DFT results

When Ga2B2P3Sb [R3m, rhombohedral] (+4.5% biaxial strain in the (0001) plane, other dimensions held) is calculated with HSE06, the computed band gap is 0.9 eV.
When Fe3Co3Pd4 intermetallic [P3m1, trigonal] is calculated with MACE-MPA-0 (machine-learned potential), the lowest zone-centre optic mode frequency (negative when imaginary) is 27.49 cm⁻¹.
When Mg2Sc6O (magnesium scandium oxide) [Fm-3m, cubic] (-4.5% biaxial strain in the (110) plane, other dimensions held) is calculated with PET-OMat-S (machine-learned potential), the strain energy E_s is 43.20 meV per atom and the mean biaxial stress (tension positive) is -8.031 GPa.
When NbNi2Si2 (niobium nickel silicide) [I4/mmm, tetragonal] is calculated with SevenNet-l3i5 (machine-learned potential), the c11 is 230.2 GPa, the c12 is 244.7 GPa, the c13 is 200.9 GPa, the c33 is 348.2 GPa and the c44 is 61.07 GPa.
When silica (SiO2) [P6_322, hexagonal] (-2.4% uniaxial strain along [11-20]) is calculated with TASK, the electron effective mass is 0.58 m_0. Experimentally, SiO2 (amorphous) has an electron mass of 0.5 m_e (film, tunnelling effective mass, thermally grown thin oxide, Fowler-Nordheim tunnelling).
We ran DD-RSH-CAM on Pb2TiO4 (lead titanium oxide) [I4/mmm, tetragonal] and found that its computed band gap is 2.9 eV.
When Mo17O47 (molybdenum oxide) [P2/m, monoclinic] is calculated with LDA, the density of electronic states g(E) within roughly 0.4 eV on either side of the Fermi level is 0.214 states/eV per atom.
We ran HSE06 on Ag4HF3 [Pm-3m, cubic] and found that its computed direct band gap is 2.009 eV.
When FeWP2 (iron tungsten phosphide) [P6_3/mmc, hexagonal] is calculated with r2SCAN, the atomic volume is 13 Å³/atom.
When silver aluminum sulfide (AgAlS2) [P3m1, trigonal] is calculated with PBEsol, the hole effective mass m_h* harmonically averaged over directions is 0.690 m_0.
We ran PBEsol on Ti5Ta4Pt intermetallic [P4/mmm, tetragonal] and found that its atomic volume is 16 Å³/atom.
When Cu2ZnGeSTe3 [Aem2, orthorhombic] is calculated with HSE06, the computed band gap is 0.2 eV.
When Pd3Pb4 [R-3m] is calculated with PBEsol, the E_form is -0.2 eV/atom.
When ordered Ba3As1.5P0.5 [Cm, monoclinic] is calculated with PET-OMAD-S (machine-learned potential), the E_form is -1.0 eV/atom.
When CdAt2 [I-42d, tetragonal] is calculated with r2SCAN, the c13 is 7.72 GPa, the c33 is 13.23 GPa, the c44 is 7.69 GPa, the isotropic Poisson ratio (VRH) is 0.267, the longitudinal wave velocity of the polycrystalline aggregate is 1.484 km/s and the polycrystalline transverse sound velocity is 0.837 km/s.
We ran TASK on CTl4Cl6O [R3m, rhombohedral] (remark: doubtful) and found that its electron effective mass is 1.29 m_0.
When ordered Al2S0.5Se2.5 [C2/m, monoclinic] is calculated with AM05 (remark: doubtful: it includes the strain energy of another functional's geometry), the E_form is -0.8 eV/atom.
When SnNbMoS6 (tin niobium molybdenum sulfide) [P3m1, trigonal] is calculated with PBEsol+SOC, the density of electronic states g(E) within roughly 0.2 eV on either side of the Fermi level is 0.378 states/eV per atom.
When RbScO2 (rubidium scandium oxide) [R-3m, rhombohedral] is calculated with SevenNet-l3i5+D3(BJ) (machine-learned potential), the atomic volume is 15 Å³/atom. When RbScO2 (P63/mmc) is measured, the volume is 14.63 Å³/atom (diffraction).
We ran PET-OMat-S (machine-learned potential) on Hf3ScSb2 (hafnium scandium antimonide) [P-4m2, tetragonal] and found that its c11 is 108.8 GPa, its c12 is 73.53 GPa, its c13 is 83.19 GPa, its c33 is 203.7 GPa and its c44 is -9.76 GPa.
We ran HSE06+D3 on Bi4P2Se3 [P-3m1, trigonal] (on the lattice of Bi4As2Se3) and found that its average distance from each atom to its closest neighbor is 2.857 Å and its average P-site bond length (6 nearest neighbors) is 2.934 Å.
We ran PBEsol on Ni3Ag5 intermetallic [Cmmm, orthorhombic] (spins ferromagnetic) and found that its density of electronic states g(E) within roughly 0.4 eV on either side of the Fermi level is 1.234 states/eV per atom and its highest spin magnetic moment among all atomic sites is 0.259 μ_B.
When LaSF [P4/nmm] (+1% biaxial strain in the (001) plane, other dimensions held) is calculated with mBJ, the electron effective mass is 0.98 m_0.
We ran PBEsol on Ba2ZnSeO6 [Fm-3m, cubic] (+2.4% uniaxial strain along [001]) and found that its atomic volume is 13 Å³/atom.
We ran rVV10 on C10H4Br2N4S4 [P2_1/c, monoclinic] (at 2 GPa) (remark: without LO-TO splitting) and found that its ω_max(Γ) is 3170 cm⁻¹.
We ran WC on CaPt2AlSn intermetallic [P4/nmm, tetragonal] (-2% uniaxial strain along [110]) and found that its density of electronic states g(E) within roughly 0.2 eV on either side of the Fermi level is 0.543 states/eV per atom.
We ran RPA@r²SCAN on Al2Ru [P4/mmm] and found that its E_form is -0.5 eV/atom.
We ran PBEsol on Rh2NiCuAl6 intermetallic [Amm2, orthorhombic] (remark: doubtful) and found that its density of electronic states g(E) within roughly 0.2 eV on either side of the Fermi level is 0.320 states/eV per atom.
When GaB4N2P3 [R3m, rhombohedral] is calculated with r²SCAN+rVV10, the computed band gap is 0.0 eV.
We ran PBEsol on ZrWTi2Si4 (zirconium tungsten titanium silicide) [Pmmm, orthorhombic] and found that its atomic volume is 15 Å³/atom.
We ran vdW-DF3-opt2 on niobium dioxide (NbO2) [Pbca, orthorhombic] and found that its density of electronic states g(E) within roughly 0.4 eV on either side of the Fermi level is 0.542 states/eV per atom and its structural energy difference relative to the I41/a form is 42.55 meV per atom.
When YCo5 intermetallic [P6/mmm, hexagonal] is calculated with PET-OMat-S (machine-learned potential), the atomic volume is 14 Å³/atom. As measured, it has a volume of 13.88 Å³/atom (diffraction).